Within PET-OMAD-S (machine-learned potential), Cs2CaCd2S4 (cesium calcium cadmium sulfide) in C2/m is found to have a lowest optical-branch frequency at the BZ center (negative for an imaginary mode) of 41.86 cm^-1.
the Pd-Pt-Sn compound PdPt6Sn4 in P3m1 was studied in PET-OMat-S (machine-learned potential), where its lowest optical-branch frequency at the BZ center (negative for an imaginary mode) equals -27.88 cm^-1.
Sr2CuAuO4 (strontium copper gold oxide) in C2/m was studied in PBEsol, where its lowest optical-branch frequency at the BZ center (negative for an imaginary mode) equals 61.58 cm^-1.
FePtNi14 in Amm2 was studied in EAM (force field), where its lowest optical-branch frequency at the BZ center (negative for an imaginary mode) equals 80.87 cm^-1.
Within HSE06, the Ca-Pt-Ni compound Ca2PtNi3 in R-3m is found to have a lowest optical-branch frequency at the BZ center (negative for an imaginary mode) of 113.8 cm^-1.
Within SevenNet-0 (machine-learned potential), the Fe-Pt-Pd-Ir compound FePtPd3Ir3 in Pmm2 is found to have a lowest optical-branch frequency at the BZ center (negative for an imaginary mode) of 45.16 cm^-1.
Cu2HfZr2S8 (copper hafnium zirconium sulfide) in C2/m was studied in PET-OMat-S (machine-learned potential), where its lowest optical-branch frequency at the BZ center (negative for an imaginary mode) equals 67.42 cm^-1.
PbH3Cl in Cmc21 was studied in rVV10, where its lowest optical-branch frequency at the BZ center (negative for an imaginary mode) equals 23.61 cm^-1.
Ga4Al3Sb2As5 in R3m was studied in PET-OMAD-S (machine-learned potential), where its lowest optical-branch frequency at the BZ center (negative for an imaginary mode) equals 29.70 cm^-1.
Ti4NO in I4_1md was studied in PET-OMat-S (machine-learned potential), where its lowest optical-branch frequency at the BZ center (negative for an imaginary mode) equals -56.64 cm^-1.
Within PET-OMat-S (machine-learned potential), Zr2W3TiC6 in P4mm is found to have a lowest optical-branch frequency at the BZ center (negative for an imaginary mode) of 59.48 cm^-1.
Within EAM (force field), ZrTi2W in P4/mmm is found to have a lowest optical-branch frequency at the BZ center (negative for an imaginary mode) of 131.4 cm^-1.
Cs2SnCl4I2 in I4/mmm was studied in MACE-MPA-0 (machine-learned potential), where its lowest optical-branch frequency at the BZ center (negative for an imaginary mode) equals -25.07 cm^-1.
Measurements on unstrained Sr2TiO4 (I4/mmm) find an electronic permittivity of 4.5 (powder, infrared reflectivity fit). Ruddlesden-Popper Sr2TiO4 in I4/mmm (+1.5% equibiaxial strain in (001)) was studied in PBEsol, where its lowest optical-branch frequency at the BZ center (negative for an imaginary mode) equals 60.77 cm^-1, its average ε∞ equals 5.026, its n∞ (orientational average) equals 2.242 and its Δn (ne − no) equals -0.053.
the Hf-Ta-Nb compound HfTaNb in P3m1 was studied in r2SCAN, where its lowest optical-branch frequency at the BZ center (negative for an imaginary mode) equals 96.85 cm^-1.
Within r2SCAN, PuIn2 in Fd-3m (remark: doubtful) is found to have a lowest optical-branch frequency at the BZ center (negative for an imaginary mode) of 48.24 cm^-1.
Within rVV10, C5H4N2O2 in P2_1/m (under an applied pressure of 4 GPa) is found to have a lowest optical-branch frequency at the BZ center (negative for an imaginary mode) of 49.97 cm^-1.
RbO4Cl in P4_2/nmc was studied in MACE-MPA-0 (machine-learned potential), where its lowest optical-branch frequency at the BZ center (negative for an imaginary mode) equals -42.56 cm^-1.
C3H12GaN in R3m (under an applied pressure of 6 GPa) was studied in rVV10, where its lowest optical-branch frequency at the BZ center (negative for an imaginary mode) equals -248.1 cm^-1.
Within PET-OMat-S (machine-learned potential), HfW3C2N2 in R-3m is found to have a lowest optical-branch frequency at the BZ center (negative for an imaginary mode) of -109.5 cm^-1.
Within PET-OMat-S (machine-learned potential), Mo2TiSi2C5 in P3m1 is found to have a lowest optical-branch frequency at the BZ center (negative for an imaginary mode) of 51.63 cm^-1.
CaLi4P2 in R-3m was studied in PET-MAD-S 1.6 (machine-learned potential), where its lowest optical-branch frequency at the BZ center (negative for an imaginary mode) equals 145.6 cm^-1.
Within MACE-MPA-0 (machine-learned potential), Au2InO4 (gold indium oxide) in I4_1/a is found to have a lowest optical-branch frequency at the BZ center (negative for an imaginary mode) of 55.80 cm^-1.
the Ta-Rh compound Ta5Rh in Cmmm was studied in PET-OMAD-S (machine-learned potential), where its lowest optical-branch frequency at the BZ center (negative for an imaginary mode) equals 89.52 cm^-1.
Within SevenNet-0+D3(BJ) (machine-learned potential), Ga4TeSeS2 in P1 is found to have a lowest optical-branch frequency at the BZ center (negative for an imaginary mode) of 37.13 cm^-1.
Pb3SnHgTe5 (lead tin mercury telluride) in R3m was studied in PET-OMat-S (machine-learned potential), where its lowest optical-branch frequency at the BZ center (negative for an imaginary mode) equals 19.55 cm^-1.
Within SevenNet-l3i5 (machine-learned potential), the V-Pd compound V4Pd in Fmmm is found to have a lowest optical-branch frequency at the BZ center (negative for an imaginary mode) of 49.05 cm^-1.
Rb2KAg3Bi2 in R-3m was studied in MACE-MPA-0 (machine-learned potential), where its lowest optical-branch frequency at the BZ center (negative for an imaginary mode) equals 30.99 cm^-1.
Within SevenNet-l3i5 (machine-learned potential), the Ti-Zn-In compound TiZnIn2 in P4/mmm is found to have a lowest optical-branch frequency at the BZ center (negative for an imaginary mode) of 81.56 cm^-1.
Within PBEsol, InGa2Al3N6 in P3m1 (-1.5% biaxial strain in the (0001) plane) is found to have a lowest optical-branch frequency at the BZ center (negative for an imaginary mode) of 69.20 cm^-1.
Be2SSe in I-42d was studied in PET-OMAD-S (machine-learned potential), where its lowest optical-branch frequency at the BZ center (negative for an imaginary mode) equals 154.3 cm^-1.
Within PBEsol, YHfSb (yttrium hafnium antimonide) in P4/nmm is found to have a lowest optical-branch frequency at the BZ center (negative for an imaginary mode) of 87.66 cm^-1.